MS2 run on cubic CdF2, +0.8% equibiaxial strain in (001) finished: calculated E_g (direct) = 3.748 eV [experiment: unstrained CdF2 (Fm-3m): smallest direct gap = 8.7 eV]
PBE run on zinc-blende SiC, pressure: 20 GPa finished: volume = 10 Å³/atom [experiment: SiC (F-43m) at ambient pressure: volume = 10.35 Å³/atom (diffraction)]
PET-MAD-S 1.6 (machine-learned potential) run on VMoN2 (Imm2) finished: polycrystalline shear modulus in the Voigt-Reuss-Hill approximation = 182.6 GPa, modulus of elasticity (Hill average) = 449.3 GPa, Poisson's ratio (Voigt–Reuss–Hill average) = 0.231, polycrystalline longitudinal sound velocity = 8.184 km s⁻¹, polycrystalline transverse sound velocity = 4.843 km s⁻¹, θ_D^el = 758.7 K
PBE0@PBE run on GaBP2 (P3m1) finished: calculated electronic band gap = 1.7 eV
PET-MAD-S 1.6+D3(BJ) (machine-learned potential) run on rock-salt NaF (Fm-3m), +0.5% equibiaxial strain in (001) finished: volume = 12 Å³/atom [experiment: unstrained NaF (Fm-3m): volume = 12.49 Å³/atom (341 K, diffraction)]
PET-OMAD-S (machine-learned potential) run on GaAlN2 (I-42d) finished: volume = 11 Å³/atom
PBEsol run on Al2PSb (P-4m2), +1.5% uniaxial strain along [001] finished: volume = 25 Å³/atom
LAK run on rock-salt PbSe finished: volume = 32 Å³/atom [experiment: volume = 28.67 Å³/atom (298 K, diffraction)]